Simulation summary

With r2SCAN+rVV10, we obtain for SrCuScTe3 in Cmcm a formation energy of -1.31 eV/atom.

With Meep, on r2SCAN with the gap of HSE06, we obtain for tetragonal BaLa$_2$Se$_2$F$_4$ in I4/mmm a wire-grid extinction ratio at 193 nm of 30.1 dB and a wire-grid transmittance at 193 nm of 27 %.

Calculations on CsIO3 in R3m (temperature: 300) with Boltzmann equation in the hybrid HSE06 yield a mean width of the phonons, as a share of their frequency, at 300 K by the Boltzmann equation in HSE06 of 9.40 %.

Calculations on the (011) surface of CsBaVO4 in P212121 with r²SCAN yield an ionization energy of 4.96 eV.

With r2SCAN+rVV10, we obtain for the (11$\bar{2}$0) surface plane of hexagonal KGeAs in P6$_3$mc a surface energy of 0.62 J/m2.

Calculations on Ca2Pt3O8 in R-3m (temperature: 300) with Boltzmann equation in PET-MAD, on a structure that the potential relaxed and DFT didn't yield a mean lattice thermal conductivity at 300 K by the Boltzmann equation in a learned potential of 21.78 W/(m K), a lattice thermal conductivity in its best direction at 300 K by the Boltzmann equation in a learned potential of 25.94 W/(m K), a lattice thermal conductivity in its worst direction at 300 K by the Boltzmann equation in a learned potential of 13.48 W/(m K), a ratio of the best direction's lattice thermal conductivity to the worst's at 300 K by the Boltzmann equation in a learned potential of 1.92, a mean lattice thermal conductivity with one isotope of each element at 300 K by the Boltzmann equation in a learned potential of 22.00 W/(m K) and a mean width of the phonons, as a share of their frequency, at 300 K by the Boltzmann equation in a learned potential of 0.80 %.

With vdW-DF3-opt2, we obtain for trigonal Li$_2$InGa$_2$Ge$_2$P in P3m1 a density of 4.65 g/cm³, an energy above competing phases of 45 meV/atom and a states at Fermi level of 0.01 per eV per atom.

Calculations on cubic nitrogen(III) fluoride in I$\bar{4}$3m with HSE yield a theoretical least direct gap of 8.79 eV.

With r²SCAN, we obtain for rhombohedral Sr$_2$InO(OH)$_3$ in R3m a formation energy of -1.84 eV/atom.

Calculations on Cu2SiTe3 in Pnma (temperature: 300) with GGA-PBEsol yield a lattice thermal conductivity in its best direction at 300 K by the Boltzmann equation in PBEsol of 2.06 W/(m K), a mean lattice thermal conductivity with one isotope of each element at 300 K by the Boltzmann equation in PBEsol of 1.90 W/(m K), a share of the heat-carrying phonons' scattering that is by four-phonon collisions at 300 K by the Boltzmann equation in PBEsol of 12.2 %, a free path beyond which half of the heat is carried at 300 K by the Boltzmann equation in PBEsol of 25.4 nm, a lattice thermal conductivity along a at 300 K by the Boltzmann equation in PBEsol of 1.62 W/(m K) and a lattice thermal conductivity along b at 300 K by the Boltzmann equation in PBEsol of 1.92 W/(m K).

With r²SCAN, we obtain for the (11$\bar{2}$) surface plane of monoclinic Pd$_7$Te$_3$ in C2/m a surface energy of 0.35 J/m2.

Calculations on Mg2Ni4Cr3Mo3O24 in Amm2 with r²SCAN yield a net magnetic moment of 0.00 μB/atom.

Calculations on ReGaSi in P4/nmm with r²SCAN yield a shear modulus of 171 GPa and a Young's modulus of 408 GPa.

Calculations on orthorhombic Al$_2$Si$_7$C$_7$N$_2$ in Pmn2$_1$ with r²SCAN yield a formation energy of -0.58 eV/atom.

Calculations on rhombohedral ordered Sn$_{0.25}$Ge$_{0.75}$Te in R3m with HSE yield a theoretical band gap of 0.22 eV.

With r²SCAN, we obtain for tetragonal KCu$_2$Se$_2$ in I4/mmm a volume of 21.4 Å³/atom. Experiment gives KCu2Se2 (Fmmm) a volume of 21.91 Å³/atom (diffraction).

Calculations on monoclinic Zn$_4$Si$_{10}$O$_{23}$F$_2$ in C2 with r²SCAN (remark: without LO-TO splitting) yield a highest zone-center phonon frequency of 1237 cm-1.

With HSE, we obtain for A-type lanthanum(III) oxide a theoretical least direct gap of 5.40 eV, a density of 6.62 g/cm³ and an energy above competing phases of 19 meV/atom. When La2O3 (P-3m1) is measured, the density is 6.51 g/cm³ (hexagonal, X-ray). When La2O3 (C-form, Ia-3) is measured, the optical gap is 5.6 eV (film, onset of strong absorption, UV absorption edge).

With r2SCAN+rVV10, we obtain for ZnBeSe2 in I-42d (temperature: 300) a lattice thermal conductivity along c at 300 K by the Boltzmann equation in r2SCAN of 18.22 W/(m K).

Calculations on orthorhombic Hf$_2$TaBe$_2$Ge$_2$ in Immm with r²SCAN yield a theoretical band gap of 0.00 eV.

With r²SCAN, we obtain for the (10$\bar{1}$7) surface plane of rhombohedral dicalcium nitride in R$\bar{3}$m a work function of 2.47 eV. When Ca2N (R-3m) is measured, the work function is 2.6 eV (plane perpendicular to the anionic electron layer).

With HSE, we obtain for cubic YSc$_3$O$_6$ in Ia$\bar{3}$ a formation energy of -3.70 eV/atom.

With an optimally tuned hybrid (PBE-based, with a spin-orbit correction), we obtain for chalcopyrite In$_{0.5}$Ga$_{0.5}$P a theoretical excess of the least direct gap over the band gap, by the optimally tuned hybrid of 0.00 eV.

Calculations on orthorhombic yttrium trifluoride with DD-RSH-CAM with spin-orbit coupling yield a theoretical band gap of 13.62 eV.